Calculated properties

Task: estimate the r²SCAN result for La5CS4 (space group No. 87).
Answer: volume per atom 25 Å³ per atom

Q: What does r²SCAN+rVV10 give for C4H7NO6P2S2 (space group No. 2)?
A: The volume per atom is 11 Å³ per atom.
Experiment gives it a volume of 10.68 Å³/atom (193 K, diffraction).

Q: What does r²SCAN give for the Hf-Pd-Au-Zn compound HfPdAuZn (space group No. 216)?
A: The volume per atom is 17 Å³ per atom.

Q: What does r²SCAN give for promethium thulium sulfide (PmTm3S6) (space group No. 11)?
A: The volume per atom is 23 Å³ per atom.

Task: estimate the r²SCAN result for the Zr-Ti-In compound Zr2Ti2In (space group No. 139).
Answer: volume per atom 20 Å³ per atom

Task: estimate the r²SCAN+rVV10 result for SnTe2Se (space group No. 63).
Answer: volume per atom 31 Å³ per atom

Task: estimate the r²SCAN result for delta-Tm2S3 (space group No. 11).
Answer: volume per atom 23 Å³ per atom
In experiments on Tm2S3 (R-3c), the volume is 24.11 Å³/atom (diffraction).

Task: estimate the r²SCAN result for Li2SeO4·H2O (space group No. 4).
Answer: volume per atom 11 Å³ per atom
Experimentally, it has a volume of 11.30 Å³/atom (293 K, diffraction).

Task: estimate the r²SCAN result for cadmium zinc gallium sulfide (CdZnGa4S8) (space group No. 81).
Answer: volume per atom 22 Å³ per atom

Task: estimate the r²SCAN result for Ba3Mg4Au4 (space group I-43m).
Answer: volume per atom 28 Å³ per atom

Task: estimate the r²SCAN result for Zr8Ge2C3N3 (space group No. 164).
Answer: volume per atom 14 Å³ per atom

Task: estimate the r²SCAN result for the Mn-Fe-Ru compound Mn2FeRu (space group No. 99).
Answer: volume per atom 13 Å³ per atom